{"compound": "anatase titania", "experiment": "bulk modulus = 178 GPa (powder, high-pressure X-ray diffraction)", "method": "LDA", "bulk modulus [GPa]": 204}
{"compound": "Al6P5As", "space_group": "P3m1", "method": "rSCAN", "remark": "doubtful: the result may have an error that comes from the set-up or the analysis", "conduction-band effective mass [m_e]": 0.32}
{"compound": "Hf2GeSiO8", "space_group": "I-4", "system": "external pressure of 3 GPa", "method": "LDA", "theoretical minimum direct band gap [eV]": 4.592}
{"compound": "CsAuO", "space_group": "Cmcm", "experiment": "CsAuO (I4/mmm): volume = 26.54 Å³/atom (diffraction)", "method": "MACE-MPA-0+D3(BJ) (machine-learned potential)", "atomic volume [Å³/atom]": 30.8}
{"compound": "Sc2Ge2Te5", "space_group": "P-3m1", "system": "uniaxial strain ∥ [1-100]: +3%", "method": "PBEsol0", "theoretical bandgap [eV]": 1.53}
{"compound": "In2PAs", "space_group": "P-4m2", "method": "PBE", "lattice parameter a [Å]": 4.293, "unit cell dimension c [Å]": 6.075, "mass density [g/cm³]": 4.976, "average nearest-neighbor distance [Å]": 2.615}
{"compound": "Nb2O5", "space_group": "I4/mmm", "experiment": "Nb2O5 (phase not stated): density = 4.55 g/cm³", "method": "PBEsol", "lattice parameter a [Å]": 5.230, "unit cell dimension c [Å]": 9.613, "mass density [g/cm³]": 3.357, "average nearest-neighbor distance [Å]": 1.905, "min. NN distance for Nb [Å]": 1.886}
{"compound": "NbZr2Hf2N5", "space_group": "R-3m", "method": "PBE", "electronic DOS in a window of about ±0.2 eV centered on the Fermi energy [states/eV per atom]": 0.312}
{"compound": "Zn3Se2", "space_group": "P4mm", "method": "PET-OMat-S (machine-learned potential)", "remark": "without LO-TO splitting", "highest phonon wavenumber at q = 0 (without LO–TO splitting) [cm^-1]": 241}
{"compound": "4H-silicon carbide", "system": "external pressure of 6 GPa", "experiment": "SiC (24-layer polytype, R3m) at ambient pressure: volume = 10.37 Å³/atom (diffraction)", "method": "PBEsol", "atomic volume [Å³/atom]": 10.1}
{"compound": "GeSi2C3", "space_group": "P63mc", "method": "r2SCAN", "formation energy [eV/atom]": -0.12}
{"compound": "GaAlSc4N6", "space_group": "C2/m", "method": "PBEsol", "static relative permittivity": 71.4}
{"compound": "SnCuNi2", "space_group": "F-43m", "method": "r2SCAN+rVV10", "electronic DOS in a window of about ±0.2 eV centered on the Fermi energy [states/eV per atom]": 0.534, "mean Fermi speed [10⁵ m/s]": 6.428}
{"compound": "NiCo2S4 (nickel cobalt sulfide)", "space_group": "Fd-3m", "system": "uniaxial strain ∥ [110]: +0.8%", "method": "PBEsol", "atomic volume [Å³/atom]": 13.9}
{"compound": "Li2NaF3", "space_group": "Immm", "system": "external pressure of 1.5 GPa", "method": "PBEsol", "maximum first-shell Na–neighbour separation r_max [Å]": 2.214, "volume change [%]": -2.348}
{"compound": "HgZnS2", "space_group": "P-4m2", "system": "uniaxial strain ∥ [100]: -0.75%", "method": "Stillinger-Weber (force field)", "lowest zone-centre optic mode frequency (negative when imaginary) [cm^-1]": 93.59}
{"compound": "Al2YN3", "space_group": "P3m1", "method": "GW (G₀W₀@PBE)", "theoretical bandgap [eV]": 3.01}
{"compound": "In2SbBi", "space_group": "R3m", "method": "HSE06", "theoretical bandgap [eV]": 0.00}
{"compound": "GaCr3B4", "space_group": "Pmmm", "system": "under biaxial strain of +3.6% in the (001) plane", "method": "revTPSS", "atomic volume [Å³/atom]": 9.0}
{"compound": "Al6GaInN8", "space_group": "C2/m", "method": "PBE", "remark": "doubtful", "hole conductivity effective mass (directional harmonic mean) [m_e]": 0.522}
{"compound": "Ti2ZrHfO8", "space_group": "C222", "system": "uniaxial strain ∥ [010]: +1.5%", "method": "r2SCAN", "strain energy [meV per atom]": 1.112, "uniaxial stress σ (positive in tension) [GPa]": 2.019}
{"compound": "zinc blende indium(III) nitride", "experiment": "InN (P63mc): nanoindentation hardness = 8.8 GPa (295 K, nanoindentation on the basal faces), Debye temperature = 660 K (calorimetric, fit over narrow temperature range, heat capacity Debye fit)", "method": "LDA", "estimated Vickers hardness (empirical correlation) [GPa]": 8.350, "longitudinal sound speed in the polycrystalline material [km s⁻¹]": 5.582, "isotropic aggregate VS [km s⁻¹]": 2.811, "θD^el [K]": 378.2}
{"compound": "YBiCr2O6", "space_group": "R3", "system": "+3.6% biaxial strain in the (0001) plane", "method": "HSE03", "highest spin magnetic moment among all atomic sites [μB]": 2.959}
{"compound": "W2Se3Te", "system": "two-dimensional crystal, uniaxial ΔL/L0 = +1.5% along the in-plane direction orthogonal to a shortest lattice vector", "method": "PBEsol", "lattice parameter a [Å]": 3.316, "b [Å]": 5.831, "average nearest-neighbor distance [Å]": 2.557, "thickness excluding van der Waals radii [Å]": 3.538, "minimum first-shell distance around W [Å]": 2.526, "maximum first-shell W–neighbour separation r_max [Å]": 2.711}
{"compound": "YGaO3", "space_group": "P63/mmc", "method": "PBE", "θD^el [K]": 515.3}
{"compound": "L12 Ni3Pt", "space_group": "Pm-3m", "system": "with the lattice vectors of PtCu3", "experiment": "unstrained Ni3Pt (Cu3Au type (L1_2), ordered, Pm-3m): saturation moment per atom = 0.38 μB (annealed, ordered; extrapolated to 0 K)", "method": "r2SCAN", "magnetic moment [μB per atom]": 0.73}
{"compound": "GeSi3O8", "space_group": "C2", "system": "under biaxial strain of -1.2% in the (001) plane", "method": "PET-OMAD-S (machine-learned potential)", "strain energy [meV per atom]": 0.647, "average of the two in-plane principal stresses (tension taken as positive) [GPa]": -0.601}
{"compound": "CoIr", "space_group": "Pm", "system": "ε_biax = -3% in the (010) plane, all other strains zero", "method": "PET-OMat-S (machine-learned potential)", "strain energy [meV per atom]": 39.60, "average of the two in-plane principal stresses (tension taken as positive) [GPa]": -17.99}
{"compound": "Ge3Si3N8", "space_group": "C2", "system": "under biaxial strain of +4.5% in the (100) plane", "method": "PBEsol", "maximum first-shell Ge–neighbour separation r_max [Å]": 1.890, "out-of-plane strain normal to (100) [%]": -4.929}
{"compound": "W2S3Se", "space_group": "Cm", "method": "PBE", "remark": "doubtful", "conduction-band effective mass [m_e]": 0.50}
{"compound": "ReMoS4", "space_group": "R3m", "method": "r2SCAN+D3(BJ)", "electronic DOS in a window of about ±0.2 eV centered on the Fermi energy [states/eV per atom]": 0.594}
{"compound": "SnGeO2", "space_group": "Cm", "method": "LDA", "remark": "doubtful: it includes the strain energy of another functional's geometry", "formation energy [eV/atom]": -1.31}